Calculated properties

Task: estimate the DFT-LDA result for trigermanium tetranitride [Fd-3m, cubic] (on the lattice of Si3N4).
Answer: theoretical Eg (direct) 2.724 eV

When TiO2 (TiO2(B)) is measured, the band gap is 3.0 eV (n-type).
Q: What does DFT-LDA give for titanium(IV) oxide [Pbcn, orthorhombic] (on the lattice of SnO2)?
A: The theoretical Eg is 2.0 eV.

Q: What does MACE-MPA-0 (machine-learned potential) give for Cd2Hg2Se3Te [Pm, monoclinic]?
A: The GH is 12.92 GPa and the aggregate Young's modulus Y (VRH) is 34.77 GPa.

Task: estimate the GGA-PBEsol result for AlBiFe2O6 [R3, rhombohedral] (+3% uniaxial strain along [0001], other dimensions held).
Answer: conduction-band effective mass 1.71 mₑ

Q: What does r²SCAN give for Y2TlGaO6 [R3, rhombohedral]?
A: The orientationally averaged effective hole mass (harmonic average) is 2.019 mₑ.

Task: estimate the r2SCAN+rVV10 result for PbSiGe2 [P-4m2].
Answer: density of states within about 0.2 eV of the Fermi energy 0.060 states/eV per atom

Task: estimate the vdW-DF-C09 result for PbBeS2 [P-6m2, hexagonal].
Answer: conduction-band effective mass 1.18 mₑ

Q: What does GGA-PBE give for W2TiVO8 [Immm, orthorhombic] (+2.4% biaxial strain in the (001) plane) (remark: not the ground state)?
A: The spin polarization around the Fermi energy is 26.69 % and the mean biaxial stress (tension positive) is 12.47 GPa.

Q: What does r²SCAN give for K2Ni3SnF12 [R-3m]?
A: The net magnetic moment μ is 0.1 μB per atom.

Task: estimate the GGA-PBEsol result for IrAgCuAl9 [P4mm].
Answer: length of lattice vector a 3.931 Å, unit-cell parameter c 11.77 Å, crystallographic density Dx 5.538 g/cc, average nearest-neighbor distance 2.734 Å, shortest Ag–neighbor distance in the first coordination shell 2.780 Å and longest Ag bond length in the first coordination shell 2.891 Å

Q: What does PBE+D3(BJ) give for ordered Mo0.25W0.75S2 [Imm2, orthorhombic] (-3% biaxial strain in the (010) plane, other dimensions held)?
A: The orientationally averaged effective hole mass (harmonic average) is 0.769 mₑ, the strain energy per atom is 32.02 meV atom⁻¹ and the mean biaxial stress (tension positive) is -10.27 GPa.

Task: estimate the rVV10 result for Hf2S3Te [P3m1].
Answer: heat of formation -1.3 eV atom⁻¹

Task: estimate the MACE-MPA-0 (machine-learned potential) result for Nb6AsP5 [Imm2, orthorhombic] (+1.6% uniaxial strain along [010]).
Answer: mean atomic volume 16 Å³/atom

Task: estimate the PET-OMAD-S (machine-learned potential) result for ZnIn2 [I4/mcm].
Answer: heat of formation 0.0 eV atom⁻¹

Q: What does GGA-PBEsol give for HfPt [Pm-3m, cubic] (on the lattice of HfRu) (remark: without LO-TO splitting)?
A: The highest phonon wavenumber at q = 0 (without LO–TO splitting) is 137 cm^-1.

Task: estimate the PBE+D3 result for BiSbSeTe2 [C2/m] (+3% biaxial strain in the (100) plane).
Answer: mean atomic volume 33 Å³/atom

Experimentally, CdTe (F-43m) has a highest zone-centre phonon of 141 cm⁻¹ (Raman scattering).
Task: estimate the GGA-PBEsol result for zincblende cadmium(II) telluride [F-43m, cubic] (remark: without LO-TO splitting).
Answer: highest phonon wavenumber at q = 0 (without LO–TO splitting) 143 cm^-1

Task: estimate the GGA-PBE result for MgZnNF [P-6m2, hexagonal] (-3% biaxial strain in the (0001) plane).
Answer: mean atomic volume 12 Å³/atom

Task: estimate the GGA-PBEsol result for Co5Cu3 [Fmm2, orthorhombic] (-1% biaxial strain in the (010) plane).
Answer: length of lattice vector a 4.878 Å, unit-cell edge length b 8.188 Å, unit-cell parameter c 8.493 Å, crystallographic density Dx 9.502 g/cc, average nearest-neighbor distance 2.437 Å and shortest Cu–neighbor distance in the first coordination shell 2.428 Å

Q: What does GGA-PBEsol give for Sr5Bi3 [P6_3/mcm, hexagonal]?
A: The mean atomic volume is 37 Å³/atom.

Q: What does r²SCAN give for layered LiCoO2 [R-3m]?
A: The theoretical Eg is 1.8 eV.

Task: estimate the GGA-PBE result for NbW2MoS8 [Pmm2, orthorhombic].
Answer: density of states within about 0.4 eV of the Fermi energy 0.227 states/eV per atom

Q: What does r²SCAN give for Na2YS2F [Cmmm, orthorhombic]?
A: The heat of formation is -2.2 eV atom⁻¹.

Task: estimate the GGA-PBEsol result for NiCu8Sn3 [I-4m2, tetragonal].
Answer: length of lattice vector a 4.249 Å, unit-cell parameter c 18.21 Å, crystallographic density Dx 9.327 g/cc and average nearest-neighbor distance 2.598 Å